Compound & Symmetry & System & experiment & Theory & Remark & Result \\
\hline
TaMoS2Se2 & P3m1 & Sb substituting for Se (next to 3 Mo), 1 in 8 & - & PBE+D3(BJ) & - & ΔE$_{sub}$ 1.8 eV \\
ordered In$_{0.5}$Al$_{0.5}$N & No. 156 & Sc substitutional on In, 1 in 9 & - & DFT (PBE) & - & lattice parameter along the a axis 3.327 Å; lattice constant c 5.496 Å; doped-site bond distance d$_{avg}$, averaged over the 4 nearest neighbours 2.077 Å; ΔV$_{atom}$/V$_{atom}$ -0.618 % \\
alpha-SnSe & - & atomically thin sheet, 3 layers & SnSe (orthorhombic (GeS-type, Pnma)): electron affinity 4.03 eV ((100) face, photoemission plus optical absorption) & DFT-LDA & - & electron affinity (EA) 4.0 eV \\
rutile GeO$_{2}$ & No. 136 & P substitutional on O, 6.25% P & - & DFT (PBEsol) & - & total spin moment per cell 0.969 Bohr magnetons; maximum local spin moment 0.326 Bohr magnetons \\
L11 NiCu & No. 166 & neutral B interstitial defect, 32-atom cell, Cu-rich & - & DFT (PBEsol) & - & defect formation enthalpy ΔH$_{f}$ 0.4 eV \\
ordered Ge$_{0.7}$Sn$_{0.3}$ & No. 44 & - & - & DFT (PBEsol) & - & formation energy per atom 0.0 eV atom⁻¹ \\
In$_{6}$SbAs$_{2}$P$_{3}$ (10-10) surface & No. 157 & 19.5 Å film & - & HSE06 hybrid DFT & - & calculated smallest direct gap 1.130 eV \\
fluorite CdF$_{2}$ (111) surface & No. 225 & 9.5 Å film & CdF2 (fluorite, Fm-3m): electron affinity 4 eV (single crystal, photoemission yield) & DFT (PBE) & - & electron affinity (EA) 5.2 eV \\
Li$_{2}$ZrMoO$_{6}$ & No. 148 & - & - & MACE-MPA-0 (machine-learned potential) & without LO-TO splitting & highest optical phonon frequency at Γ 843 1/cm \\
TaMoSe$_{4}$ & No. 8 & neutral Se monovacancy (site 2 of 4), 36-atom cell, from the pure elements & - & r2SCAN+rVV10 & - & defect formation enthalpy ΔH$_{f}$ 3.0 eV \\
Na$_{3}$BiO$_{4}$ (100) surface & No. 121 & 13.1 Å film & - & r2SCAN meta-GGA & - & surface formation energy 0.8 J/m² \\
SbAsP$_{2}$ & No. 1 & atomically thin sheet, 2 layers & - & r2SCAN+D3(BJ) & - & calculated E$_{g}$ 0.2 eV \\